Computed values

| formula | space group | functional | bulk modulus [GPa] | measured |
|---|---|---|---|---|
| PtZn3 | Pm-3m | r²SCAN | 149 | - |
| FeRhO2(OH)2 | R3m | r2SCAN+rVV10 | 127 | - |
| Ge2Te3 | R-3 | r2SCAN+rVV10 | 17 | - |
| Rb2PdP2 | Cmcm | r2SCAN+rVV10 | 26 | - |
| CuNi8F24 | P1 | r²SCAN | 59 | - |
| TlGa3Al4I16 | P1 | r²SCAN | 5 | - |
| HfTa4WN6 | P3 | r²SCAN | 319 | - |
| NbO2I | Ama2 | r2SCAN+rVV10 | 43 | - |
| Hf2OS3 | P21/m | r2SCAN+rVV10 | 64 | - |
| LaBe2N2 | P4/mbm | r2SCAN+rVV10 | 141 | - |
| MoTe2 | C2/m | r²SCAN | 23 | MoTe2 (P63/mmc): bulk modulus 39.4 GPa (by x-ray diffraction under pressure, on a powder) |
| Mo3CH2 | Immm | r²SCAN | 282 | - |